When CsPbI2Br (Pnma) (on the r2SCAN+rVV10 structure) is calculated with r²SCANh, the calculated min. direct gap is 2.57 eV.
When CsSc(SeO$_{3}$)$_{2}$ (Pnma) (using the r²SCAN-relaxed structure) is calculated with mTASK, the calculated min. direct gap is 5.76 eV. As measured, CsSc(SeO3)2 (Pnma) has an optical gap of 5.2 eV (298 K, UV-vis diffuse reflectance).
When UO$_{2}$ (uranous oxide) (Fm$\bar{3}$m) is calculated with r²SCANh, the calculated min. direct gap is 1.79 eV. As measured, it has a band gap of 2.0 eV (fluorite).
We ran G0W0 from r²SCAN on Sr2PbO4-type dicadmium stannate (using the r²SCAN-relaxed structure) and found that its calculated min. direct gap is 2.25 eV.
We ran HSE06+D3 on 1T-zirconium(IV) selenide (P$\bar{3}$m1) and found that its calculated min. direct gap is 1.57 eV. Measurements on it find a smallest direct gap of 1.61 eV.
We ran HSEsol on scheelite-type SrMoO4 (I41/a) and found that its calculated min. direct gap is 5.39 eV.
When Ag8SnSe6 (Pmn21) is calculated with r²SCANh (remark: it relaxed far from the starting structure), the calculated min. direct gap is 0.85 eV. Experiment gives it a band gap of 0.83 eV (optical absorption edge).
We ran r²SCAN0 on Ba3Dy2P4S16 (Pbcn) (on the r2SCAN structure) (remark: 4f levels left out) and found that its calculated min. direct gap is 4.35 eV.
When Mg$_{3}$Sb$_{2}$ (trimagnesium diantimonide) (P$\bar{3}$m1) is calculated with OFR2, the calculated min. direct gap is 1.55 eV.
We ran HISS on wüstite (iron monoxide) (cell and ions relaxed in r2SCAN+U) and found that its calculated min. direct gap is 4.12 eV.
When RbPb$_{2}$Cl$_{5}$ (P2$_{1}$/c) is calculated with optB88-vdW, the calculated min. direct gap is 3.72 eV. As measured, it has a band gap of 4.83 eV (monoclinic).
We ran an optimally tuned hybrid with spin-orbit coupling on monoclinic Sr$_{2}$CaWO$_{6}$ (using the r²SCAN-relaxed structure) and found that its calculated min. direct gap is 5.38 eV. In experiments on it, the band gap is 3.51 eV (double perovskite, powder, optical gap quoted from earlier work).
We ran DD-r²SCANH with spin-orbit coupling on TlTaS$_{3}$ (Pnma) (using the r²SCAN-relaxed structure) and found that its calculated min. direct gap is 1.24 eV. Experiment gives it a band gap of 0.78 eV (chain structure of edge-sharing double octahedra, powder, optical measurement).
We ran B3LYP on Dy$_{4}$GaSbS$_{9}$ (Aea2) (remark: 4f levels left out) and found that its calculated min. direct gap is 3.59 eV. In experiments on it, the band gap is 2.58 eV (orthorhombic).
We ran HSE06 hybrid DFT on chalcopyrite cadmium tin diphosphide and found that its calculated min. direct gap is 1.17 eV. In the lab, CdSnP2 (I-42d) shows a band gap of 1.15 eV (chalcopyrite).
When chalcopyrite lithium gallium ditelluride (cell and ions relaxed in r2SCAN+rVV10) is calculated with LC-ωPBE, the calculated min. direct gap is 7.06 eV. Experiment gives LiGaTe2 (I-42d) a band gap of 2.31 eV (chalcopyrite).
When Sr2InNbO6 (P21/c) is calculated with r2SCAN meta-GGA, the calculated min. direct gap is 4.37 eV.
When γ-copper monochloride (using the r²SCAN-relaxed structure) is calculated with r²SCAN0, the calculated min. direct gap is 3.38 eV. As measured, it has a band gap of 3.4 eV (direct).
We ran HSE06 hybrid DFT on GdVO4 (I41/amd) and found that its calculated min. direct gap is 4.62 eV.
When willemite-type zinc orthogermanate is calculated with PBE0, the calculated min. direct gap is 4.78 eV. In the lab, it shows a band gap of 4.4 eV (powder, diffuse reflectance).
We ran HSE06 hybrid DFT on KAsSe$_{2}$ (Cc) (cell and ions relaxed in r2SCAN+rVV10) and found that its calculated min. direct gap is 2.39 eV.
When BaV$_{2}$O$_{5}$(SeO$_{3}$) (Pnma) is calculated with HSE06+D3, the calculated min. direct gap is 3.40 eV. Experiment gives it a band gap of 2.13 eV (powder, UV-vis diffuse reflectance).
We ran RPBE on Rb$_{2}$Cu$_{2}$TiS$_{4}$ (P4$_{2}$/mcm) and found that its calculated min. direct gap is 1.90 eV.
We ran r²SCAN0 on dimorphite (tetraarsenic trisulfide) and found that its calculated min. direct gap is 3.90 eV.